{"formula": "Mg2N5TiVW", "sg": "P6_3mc, #186", "xc": "r²SCAN", "volume [Å3/atom]": 9.5}
{"formula": "O6SeTi2Tl6", "sg": "C2/m, #12", "xc": "r²SCAN+rVV10", "volume [Å3/atom]": 22.5}
{"formula": "TaVN2", "sg": "P-6m2", "xc": "r²SCAN", "volume [Å3/atom]": 9.7}
{"formula": "Ge6La3N11", "sg": "P4bm, #100", "xc": "r²SCAN", "volume [Å3/atom]": 14.2}
{"formula": "Zr2BeBN", "sg": "R-3m", "xc": "r²SCAN", "volume [Å3/atom]": 11.7}
{"formula": "CaCu2Ga", "sg": "Pna2_1, #33", "xc": "r²SCAN", "volume [Å3/atom]": 17.2}
{"formula": "CoKMn2O6", "sg": "P-31m, #162", "xc": "r²SCAN+U", "volume [Å3/atom]": 13.4}
{"formula": "MnNi2S3", "sg": "P6_3/mmc, #194", "xc": "r²SCAN", "volume [Å3/atom]": 14.9}
{"formula": "GaLa5O17Ti4", "sg": "Pnnm, #58", "xc": "r²SCAN", "volume [Å3/atom]": 12.5}
{"formula": "Bi2O6Sr", "sg": "P-31m, #162", "xc": "r²SCAN", "volume [Å3/atom]": 16.0, "observed": "volume = 15.77 Å³/atom (diffraction)"}
{"formula": "Sc5ZrN6", "sg": "C2/m", "xc": "r²SCAN", "volume [Å3/atom]": 11.5}
{"formula": "N3PSi", "sg": "P2_1, #4", "xc": "r²SCAN", "volume [Å3/atom]": 11.2}
{"formula": "α-AlLiO2", "sg": "R-3m, #166", "xc": "r²SCAN", "volume [Å3/atom]": 8.0, "observed": "AlLiO2 (P41212): volume = 10.52 Å³/atom (diffraction)"}
{"formula": "Bi2TeS2", "sg": "Pnma", "xc": "r²SCAN", "volume [Å3/atom]": 31.9}
{"formula": "Cs3TlSb2", "sg": "C2/m", "xc": "r²SCAN", "volume [Å3/atom]": 52.7}
{"formula": "AlGeO3", "sg": "P2_1/c, #14", "xc": "HSE06", "volume [Å3/atom]": 10.5}